First-principles data

According to r²SCAN, CaLa2Cu2O6 (I4/mmm) has a maximum atomic magnetic moment μ_max of 0.47 Bohr magnetons, a spontaneous magnetization of 0.00 T and an energy advantage of parallel spin alignment over the best alternative arrangement of -43 meV per magnetic atom.

According to r²SCAN, GaCa4Ge (P4/mmm, No. 123) has a formation energy per atom of -0.49 eV atom⁻¹.

At the r2SCAN+U level, A-site-ordered perovskite Al4Mn3YO12 shows an average volume per atom of 9.2 A^3/atom.

According to r²SCAN, NiAg2O2 (P-3m1, No. 164) has a maximum atomic magnetic moment μ_max of 1.55 Bohr magnetons, a spontaneous magnetization of 0.03 T and a magnitude of the spin polarization at the Fermi level of 35 %.

At the r²SCAN level, WMnCuTe4 (P-42c, No. 112) shows a magnetic moment per atom of 0.00 μ_B/atom.

When CoO (cubic, Fm-3m) is measured, the density is 6.45 g/cm³ (298 K). At the r2SCAN+U level, CoO (Cmc21, No. 36) shows a density of 5.24 g/cm^3 and a ΔE vs. competing phases of 6 meV per atom.

According to r2SCAN+rVV10, PaUO4Cl2 (Cm) has a maximum atomic magnetic moment μ_max of 0.87 Bohr magnetons, a spontaneous magnetization of 0.00 T and an energy advantage of parallel spin alignment over the best alternative arrangement of -8 meV per magnetic atom.

At the RPBE level, GaInSrO4 (Pnma, No. 62) (compare: mixture) shows a volume calculated with the RPBE functional of 15.99 A^3/atom and a RPBE formation energy of -1.951 eV atom⁻¹.

At the GW (G₀W₀@r2SCAN) level, cubic perovskite CaCsBr3 (Pm-3m, No. 221) (start: r²SCAN) shows a calculated VBM–CBM gap of 7.27 eV.

According to the Bethe-Salpeter equation (on r2SCAN's bands, from HSE06's gap), NaLuHf2O6 (R3) (gap: HSE06) has an excitation energy of the lowest bright exciton (using the HSE06 band gap) of 5.61 eV.

At the r²SCAN level, I-WCu2S4 shows an average volume per atom of 22.3 A^3/atom.

In experiments on ZrAl3 (I4/mmm), the volume is 17.34 Å³/atom (diffraction). At the r²SCAN level, D023 ZrAl3 (I4/mmm) shows an average volume per atom of 17.2 A^3/atom.